DFT results

Compound, Symmetry, System, Method, Remark, Calculated smallest direct gap [eV], experiment
C, Fd-3m, -3% biaxial strain in the (001) plane, HSE06, -, 6.798, unstrained C (Fd-3m): smallest direct gap = 7.3 eV (ultraviolet reflectance with Kramers-Kronig analysis)
SiC7, #215, +2% equibiaxial strain in (001), HSE06@PBE, -, 3.494, -
rutile magnesium fluoride, #136, "+1.6% biaxial strain parallel to (001), zero out-of-plane strain", HSE06@PBE, -, 8.928, unstrained MgF2 (P42/mnm): band gap = 12.0 eV
ordered Mg0.8Zn0.2O, #87, -, optB88-vdW, -, 4.064, -
YSc2Al3N6, #8, -, GGA-PBEsol, -, 2.646, -
ordered MoS0.5Se0.5Te, #156, +1% equibiaxial strain in (0001), PBE0, doubtful, 1.032, -
Ge2SbInTe5, #156, -, HSEsol, -, 0.815, -
cesium strontium chloride, #63, +1.5% equibiaxial strain in (100), HSE06@PBE, -, 6.707, -